Calculated properties

Crystal & Space group & Case & Functional & Computed band gap [eV] & expt. \\
\hline
GaAlN2 & P3m1 & -0.5% biaxial strain in the (0001) plane & HSE06@PBE & 4.01 & - \\
ZnMgO$_2$ & P3m1 & -1.6% uniaxial strain along [0001] & r²SCAN+rVV10 & 2.18 & ZnMgO2 (alloy, P63mc): band gap = 4.5 eV (film) \\
LiAsO$_3$ (lithium metaarsenate) & R-3c & - & HSE06@PBE & 4.25 & - \\
MoS2 & - & sheet & PBEsol & 1.81 & - \\
Sn$_2$SSe$_3$ & P3m1 & on the lattice of W2SSe3 & optB88-vdW & 0.00 & - \\
fluorite cadmium difluoride & Fm-3m & -3.6% biaxial strain in the (001) plane, other dimensions held & GW (G₀W₀@PBE) & 5.91 & unstrained CdF2 (Fm-3m): band gap = 8.0 eV (approximate value) \\
Ti$_7$HfSi$_8$ & Pmmm & +1.6% uniaxial strain along [010], other dimensions held & PBEsol & 0.00 & - \\
TaInSr$_2$O$_6$ & Fm-3m & - & PBE0 & 6.69 & TaInSr2O6 (P21/c): band gap = 3.84 eV (powder, diffuse reflectance) \\
cubic rubidium triiodoplumbate & - & - & r²SCAN & 1.71 & - \\
YLaK$_2$Te$_4$ & C2/m & - & HSE06@PBE & 2.05 & - \\
Al$_3$Cu$_4$PtRu$_4$ & Cm & +2% biaxial strain in the (001) plane, other dimensions held & PBE & 0.00 & - \\
KBiHf2O6 & Amm2 & at 8 GPa & HSE06@PBE & 5.34 & - \\
CoNiSi$_4$ & P4/mmm & - & PBE & 0.00 & - \\
AgKBr$_2$ & P-3m1 & on the lattice of KAgCl2 & HSE06@PBE & 3.81 & - \\
SnCuInAg & Pm & at 1 GPa & PBEsol+D3(BJ) & 0.00 & - \\
Zn$_2$SeS & P3m1 & - & GLLB-SC & 2.57 & - \\